DFT-PBEsol run on Cu3In2AlO6, slab cut parallel to the (100) plane, about 14 Å thick (on the ordered crystal's own axes), with Se for the outermost O finished: work function Φ = 4.69 eV
DFT-PBEsol run on phi-AgIn2 (No. 140), (101)-oriented surface, 6.7 Å film finished: work function Φ = 4.11 eV
WC run on HfWO4, slab cut parallel to the (010) plane, about 10 Å thick ({110} on the underlying tetragonal axes) finished: work function Φ = 3.61 eV
DFT-PBE run on Mg3Au (No. 194), (0001)-oriented surface, 12.8 Å film finished: work function Φ = 3.32 eV
AM05 run on Li2AuGa (No. 216), (110)-oriented surface, 8.7 Å film finished: work function Φ = 3.62 eV
PBE+D3(BJ) run on ordered HfS0.5Se0.5Te (No. 6), isolated sheet, 2 layers (remark: doubtful) finished: work function Φ = 4.79 eV
DFT-PBE run on TiV4Si3 (No. 140), (101)-oriented surface, 6.3 Å film finished: work function Φ = 4.03 eV
DFT-PBE run on Au2Ge2Te5 (P-3m1), (11-20) surface, 4.2 Å film finished: work function Φ = 4.45 eV
DFT (r2SCAN) run on ZrCuSiP (No. 129), (100)-oriented surface, 3.6 Å film finished: work function Φ = 4.66 eV
DFT-PBE run on Ta3CN2 (No. 44), (010)-oriented surface, 9.0 Å film finished: work function Φ = 4.71 eV
DFT-PBE run on GeBiSbTe4, point defect Sn_Sb in a sheet, 1 in 4 (remark: doubtful) finished: work function Φ = 5.01 eV
DFT-PBEsol run on Ta2NbP3, slab cut parallel to the (10-10) plane, about 10 Å thick ({11-20} on the underlying hexagonal axes), with Mo for the outermost Ta finished: work function Φ = 4.54 eV
DFT-PBEsol run on NaOH, P substituting for O in a sheet, 25% P (remark: doubtful) finished: work function Φ = 4.62 eV
DFT-PBEsol run on ordered W0.5Mo1.5N (No. 44), (100)-oriented surface, 6.3 Å film finished: work function Φ = 4.04 eV
DFT (LDA) run on rhombohedral bismuth (No. 166), (0001)-oriented surface, 15.3 Å film finished: work function Φ = 4.34 eV [experiment: Bi (R-3m): work function = 4.22 eV (relatively uncertain, photoemission)]
DFT (r2SCAN) run on ordered Zr0.5Ti0.5Si, slab cut parallel to the (100) plane, about 7 Å thick (on the ordered crystal's own axes), with Ta for the outermost Ti finished: work function Φ = 3.87 eV
DFT (LDA) run on AgAl4 (No. 12), (100)-oriented surface, 4.1 Å film finished: work function Φ = 3.94 eV
DFT (LDA) run on Hg2PI (R3m), sheet, 1 layer (remark: doubtful) finished: work function Φ = 4.27 eV
DFT-PBE run on tetragonal Ba122, (101)-oriented surface, 3.8 Å film (remark: doubtful) finished: work function Φ = 4.24 eV [experiment: BaFe2As2 (122-type iron arsenide, I4/mmm): work function = 1.8 eV ((001) face, photoemission spectroscopy)]
DFT-PBE run on AgCu2Sn (No. 31), (100)-oriented surface, 6.7 Å film finished: work function Φ = 4.62 eV
DFT-PBEsol run on rhombohedral Sb (R-3m), (0001) surface, 14.7 Å film (remark: doubtful: the k-mesh, or the interpolation on it, may be too coarse) finished: work function Φ = 4.24 eV [experiment: Sb (R-3m): work function = 4.55 eV (polycrystal, preferred literature value)]
rev-vdW-DF2 run on VPt2, slab cut parallel to the (001) plane, about 13 Å thick, with Ni for the outermost Pt (remark: doubtful) finished: work function Φ = 5.01 eV
DFT-PBE run on AuCdSn2 (P-3m1), (10-10) surface, 15.6 Å film finished: work function Φ = 4.08 eV
LDA+U run on nickel gallium sulfide, point defect V_Ni^{×} in a sheet, 28-atom cell finished: work function Φ = 5.52 eV
revPBE run on LuLaTe6, point defect Se_Te (next to 1 La and 4 Lu) in a sheet, under +2.4% of biaxial strain in its plane, 16.7% Se finished: work function Φ = 5.26 eV
r2SCAN+rVV10 run on RuCoNiGe6 (Imm2), (110) surface, 9.8 Å film finished: work function Φ = 4.90 eV
DFT (LDA) run on ordered Zr0.5Ti0.5N (No. 166), (10-10)-oriented surface, 3.6 Å film finished: work function Φ = 3.28 eV
DFT-PBEsol run on YMnAs2 (No. 129), (100)-oriented surface, 7.7 Å film finished: work function Φ = 3.91 eV
DFT-PBE run on BaCuNiAs2 (No. 119), (100)-oriented surface, 6.3 Å film finished: work function Φ = 3.58 eV
RPBE run on L10 AuCu, (110)-oriented surface, 10.0 Å film finished: work function Φ = 4.26 eV
MS2 run on RuCuAl (F-43m), (110) surface, 9.9 Å film finished: work function Φ = 3.81 eV
DFT-PBE run on nickel chromate, isolated sheet finished: work function Φ = 7.37 eV